Calculated properties

MgLaCuP2 (space group P3m1) / PET-OMAD-S (machine-learned potential) (remark: without LO-TO splitting) / maximum zone-center phonon frequency (no LO-TO splitting) 371 cm^-1
ordered Rb0.5Li0.5Br (space group Immm), at a pressure of 3 GPa / r²SCAN+D3(BJ)-ATM (remark: without LO-TO splitting) / maximum zone-center phonon frequency (no LO-TO splitting) 433 cm^-1
Hf3Se4Te2 (space group C2/m), -4.5% biaxial strain in (100), no Poisson relaxation / r²SCAN+D3(BJ) (remark: without LO-TO splitting) / maximum zone-center phonon frequency (no LO-TO splitting) 229 cm^-1
wurtzite BP (space group P63mc), +1.5% biaxial strain in the (10-10) plane / r²SCAN0 / calculated bandgap energy 2.51 eV [measured: unstrained BP (zinc blende, F-43m): band gap 2.0 eV]
SrAg2PbCl6 (space group R-3), -0.75% uniaxial strain parallel to [1-100] / hybrid DFT (HSE06) / cell length c 20.35 Å / ρ 3.999 g/cc / mean distance to the closest neighbouring atom 2.715 Å / minimum first-shell distance around Cl 2.666 Å / longest Cl bond length in the first coordination shell 3.046 Å / mean transverse normal strain 0.302 %
CaBiO3 (space group R3) / r²SCAN+D3(BJ)-ATM / volume per atom 14.7 Å3/atom
Ti3O (space group Cmcm) / DFT (PBEsol) (remark: without LO-TO splitting) / maximum zone-center phonon frequency (no LO-TO splitting) 501 cm^-1
Hf2PbC MAX phase / PET-MAD-S 1.6 (machine-learned potential) (remark: without LO-TO splitting) / maximum zone-center phonon frequency (no LO-TO splitting) 572 cm^-1
CsCl-type TiRu / DFT (r2SCAN) / K_0 230 GPa
wurtzite MgSe (space group P6_3mc) / hybrid DFT (HSE06) / calculated bandgap energy 3.65 eV [measured: MgSe (zincblende, F-43m): band gap 4.0 eV]
L12 ZrRh3 (space group Pm-3m), (111) in-plane biaxial strain of +2.4% / DFT (PBEsol) / electronic density of states near the Fermi level (within about 0.2 eV) 0.937 states/eV per atom / average electron speed at the Fermi level 4.154 10⁵ m/s / energy difference ΔE with respect to the unstrained lattice 25.01 meV/atom / half-trace of the in-plane stress tensor (compression negative) 10.54 GPa
TiS2 (space group P6_3mc), (0001) in-plane biaxial strain of +0.8% / HSE06+D3(BJ) / calculated bandgap energy 0.66 eV [measured: unstrained TiS2 (1T, P-3m1): band gap 0.17 eV]
YRuIr (space group Imma), -3% biaxial strain in the (001) plane / r²SCAN+SOC / volume per atom 17.4 Å3/atom
SrY2O4 (space group Cmcm), with the lattice vectors of SrSc2O4 / HSEsol+SOC / calculated bandgap energy 4.47 eV [measured: unstrained SrY2O4 (Pnma): band gap 6.1 eV (vacuum-ultraviolet reflectance)]
Mg2Cd4ZnS7 (space group R3m) / HSE12s / calculated direct band gap 2.643 eV
Hf3WN4 (space group Cmmm) / DFT (PBEsol) / E_f -1.43 eV/atom